Within GGA-PBE, ordered Mg2Sn0.25Si0.5Ge0.25 (I4/mmm, No. 139) is found to have a V/N of 22.7 Å^3/atom.
Fe6Mn (C2/m, No. 12) was studied in MACE-MPA-0 (machine-learned potential), where its V/N equals 10.8 Å^3/atom.
Within LDA, W6Nb5Ta (Cm, No. 8) is found to have a V/N of 16.2 Å^3/atom.
PdAg2O2 (Immm, No. 71) was studied in r²SCAN, where its V/N equals 13.6 Å^3/atom. As measured, it has a volume of 13.56 Å³/atom (diffraction).
Within PBE+D3(BJ), Sn3VS8 (P-3m1, No. 164) is found to have a V/N of 20.9 Å^3/atom.
Within PBE+D3(BJ), HfZrS3Se (Pm) is found to have a V/N of 22.4 Å^3/atom.
ordered AlP0.6Sb0.4 (R3m, No. 160) was studied in PET-MAD-S 1.6 (machine-learned potential), where its V/N equals 23.9 Å^3/atom.
ordered Zr0.5Ti0.5Si (Pmn21, No. 31) was studied in PET-MAD-S 1.6 (machine-learned potential), where its V/N equals 16.3 Å^3/atom.
AlCo (R-3m, No. 166) was studied in SevenNet-0 (machine-learned potential), where its V/N equals 12.8 Å^3/atom.
L12 Pd3Au (Pm-3m) was studied in r2SCAN+rVV10, where its V/N equals 15.3 Å^3/atom.
Within GGA-PBEsol, Co3PtPd2O6 (C2/m, No. 12) is found to have a V/N of 10.1 Å^3/atom.
YLa (R3m, No. 160) was studied in PET-OMAD-S (machine-learned potential), where its V/N equals 32.6 Å^3/atom.
Within SevenNet-l3i5 (machine-learned potential), Co2NiSi6 (I4/mmm) is found to have a V/N of 12.9 Å^3/atom.
Within PET-OMAD-S (machine-learned potential), alpha′-InAg3 is found to have a V/N of 17.8 Å^3/atom. When InAg3 (Pm-3m) is measured, the volume is 17.79 Å³/atom (diffraction).
TaPt6GeSi (P-6, No. 174) was studied in PET-OMAD-S (machine-learned potential), where its V/N equals 15.3 Å^3/atom.
ordered Al0.5Ga1.5NP (Pm, No. 6) was studied in GGA-PBEsol, where its V/N equals 15.0 Å^3/atom.
Within GGA-PBEsol, Nb2CN (P-6m2, No. 187) is found to have a V/N of 11.0 Å^3/atom.
AlInScN3 (Imm2, No. 44) was studied in PET-OMat-S (machine-learned potential), where its V/N equals 11.1 Å^3/atom.
Within SevenNet-0 (machine-learned potential), wurtzite GaSb (P63mc) is found to have a V/N of 30.0 Å^3/atom.
Within GGA-PBE, HfGeO4 (Cmmm, No. 65) is found to have a V/N of 11.3 Å^3/atom. As measured, HfGeO4 (I41/a) has a volume of 10.34 Å³/atom (diffraction).
Within GGA-PBEsol, GaAl3Sb4 (R3m) is found to have a V/N of 29.2 Å^3/atom.
Within PET-OMat-S (machine-learned potential), Al3ScYN5 (Cm, No. 8) is found to have a V/N of 10.5 Å^3/atom.
NaO3 (I4/mcm, No. 140) was studied in SevenNet-l3i5 (machine-learned potential), where its V/N equals 12.8 Å^3/atom. When NaO3 (Imm2) is measured, the volume is 13.33 Å³/atom (diffraction).
Within MEAM (force field), Cu (Fm-3m) is found to have a V/N of 11.8 Å^3/atom. In experiments on it, the volume is 11.60 Å³/atom (diffraction).